Computed values

* monoclinic Ge2Si2TaTi (C2): PET-MAD-S 1.6 (machine-learned potential) Hill-averaged shear modulus G_H 109.1 GPa, polycrystalline Young's modulus (Hill) 261.2 GPa
* trigonal ordered W0.5Mo0.5Se1.5Te0.5 (P3m1), In on the Mo site (next to 6 Se), 25% In doping: LDA (remark: doubtful) total magnetic moment per cell 0.084 μ_B, largest local spin magnetic moment μ_spin 0.027 μ_B
* trigonal Se4TaW (P-3m1), Cl on the Se site (site 4 of 4), substitution level 1/24: r2SCAN+D3(BJ) substitution energy -1.0 eV
* SnO2, sheet: PBEsol electron affinity (EA) 5.7 eV
* zinc-blende CdTe (F-43m), (110) surface, 4.6 Å film: r2SCAN valence band maximum below the vacuum level 5.6 eV; vs measured: ionisation energy = 5.8 eV ((110) face)
* rock-salt AgCl (Fm-3m), (110) surface, 9.6 Å film: r2SCAN electron affinity (EA) 4.3 eV; vs measured: AgCl (Fm-3m): electron affinity = 3 eV
* tetragonal ordered K0.5Na0.5H (P4/mmm): PET-OMAD-S (machine-learned potential) compression modulus 16 GPa
* Fe3Pt, (111) surface slab, approx. thickness 11 Å, Mn instead of the outermost Fe: PBEsol work function Φ 4.8 eV